PET-OMat-S+D3(BJ) (machine-learned potential) run on InSbSe2Te (space group R3m) finished: formation energy = -0.29 eV/atom
GGA-PBEsol run on Mn2PF (space group R-3m) (remark: doubtful: it includes the strain energy of another functional's geometry) finished: formation energy = -0.56 eV/atom
GGA-PBE run on Al4As3P (space group I-42m) finished: formation energy = -0.52 eV/atom
PET-OMat-S (machine-learned potential) run on CdPbSeTe (space group R3m) finished: formation energy = -0.42 eV/atom
GGA-PBE run on F8InLiPt2 (space group I422) finished: formation energy = -1.71 eV/atom
PBE+U run on Au2BaEu2 (space group R-3) finished: formation energy = -0.64 eV/atom
PBE+U run on B2Gd3Rh5 (space group P4/mbm) finished: formation energy = -0.69 eV/atom
PET-MAD-S 1.6 (machine-learned potential) run on Ti2Si3C5 (space group R3m) finished: formation energy = -0.25 eV/atom
GGA-PBEsol run on L21 Co2FeGe finished: formation energy = -0.19 eV/atom [observed: formation enthalpy -46 kJ/mol, or -0.12 eV per atom (give or take 0.022, at 298 K, by direct synthesis calorimetry)]
rev-vdW-DF2 run on HfPtSe4 (space group P2/m) (remark: doubtful: it includes the strain energy of another functional's geometry) finished: formation energy = -0.77 eV/atom
GGA-PBE run on Al3Pd4Sn (space group R3) finished: formation energy = -0.76 eV/atom
GGA-PBE run on Ba2O6SnTi (space group Pmm2) finished: formation energy = -2.67 eV/atom
GGA-PBEsol run on SeTeZn2 (space group R-3m) finished: formation energy = -0.27 eV/atom
r2SCAN meta-GGA run on CaI6Mg2, two-dimensional structure (remark: doubtful: it includes the strain energy of another functional's geometry) finished: formation energy = -1.57 eV/atom
r2SCAN meta-GGA run on GeHfSi3Ti3 (space group Pm) (remark: doubtful: it includes the strain energy of another functional's geometry) finished: formation energy = -0.75 eV/atom
GGA-PBEsol run on Ge3N8Sn3 (space group P-6) finished: formation energy = 0.04 eV/atom